Computed values

Formula; Space group; Case; expt.; Theory; Remark; Result
YCuSe2; P21/c; -; -; hybrid DFT (HSE06); -; "theoretical largest E_g near the Fermi energy 1.861 eV; theoretical HOMO-LUMO energy gap ΔE_HL 1.861 eV"
Cu3Au-type PtCu3; -; -; -; AM05; -; DOS near E_F (about ±0.4 eV) 0.512 states/eV per atom
BaLaRu2Ge2; P4mm, no. 99; -; -; hybrid DFT (HSE06); -; DOS near E_F (about ±0.4 eV) 0.504 states/eV per atom
(100) Hg2Zn3S4Se surface; I-4m2, no. 119; 5.9 Å slab; -; DFT (r2SCAN); -; theoretical direct band gap 1.643 eV
BaPt4Al4; -; (101)-oriented slab, roughly 8 angstroms thick, using the ordered phase's crystallographic axes, outermost aluminum atoms replaced by indium; -; DFT (LDA); -; vacuum work function 4.55 eV
MoMnGaC; P6_3mc, no. 186; N dopant on a C site, 1-in-8 replacement; -; DFT (r2SCAN); -; ΔE_sub -0.40 eV
Ti2Ga; Cmcm, no. 63; Hf dopant on a Ti site (next to 4 Ga and 8 Ti), 1-in-24 replacement; -; DFT (PBEsol); -; DOS near E_F (about ±0.4 eV) 1.049 states/eV per atom
barium molybdate; C2/c, no. 15; -; BaMoO4 (I41/a): optical gap 4.43 eV (at an unstated temperature, by optical absorption, on a single crystal); optPBE-vdW; -; "theoretical largest E_g near the Fermi energy 3.949 eV; theoretical HOMO-LUMO energy gap ΔE_HL 3.949 eV"
Fe4CoGa2; R-3m, no. 166; Os dopant on a Fe site (next to 3 Co, 7 Fe and 4 Ga), 1-in-16 replacement; -; PBEsol+DMFT; -; "largest screened d-shell local moment in the paramagnetic phase 2.109 μ_B; instantaneous d-shell moment (maximum over sites) 2.498 μ_B"
rocksalt lead(II) selenide; -; Ta dopant on a Pb site, 1-in-16 replacement; -; hybrid DFT (HSE06); doubtful: it includes the strain energy of another functional's geometry; ΔE_sub 2.49 eV
La2AuAl7; P4mm, no. 99; Pb dopant on an Al site (site 2 of 5), 1-in-28 replacement; -; optB88-vdW; doubtful: it includes the strain energy of another functional's geometry; ΔE_sub 1.15 eV
(100) BaGa surface; I4/mmm, no. 139; 3.7 Å slab; -; v2-sregTM; -; theoretical energy band gap 0.00 eV
CaLaInGa; F-43m, no. 216; -; -; rVV10; doubtful: it includes the strain energy of another functional's geometry; formation energy per atom -0.49 eV per atom
(010) barium disulfide surface; C2/c, no. 15; 7.0 Å slab; -; HSE06@PBE; -; E_vac − E_CBM 1.80 eV
LiBaBi; P6_3/mmc, no. 194; Sb dopant on a Bi site, 1-in-8 replacement; -; r2SCAN+SOC; -; "theoretical largest E_g near the Fermi energy 0.483 eV; theoretical HOMO-LUMO energy gap ΔE_HL 0.483 eV"
BiMnO3; Pnma; (001) surface, 10.8 Å film; -; DFT (r2SCAN); -; net magnetic moment μ 0.80 μB/atom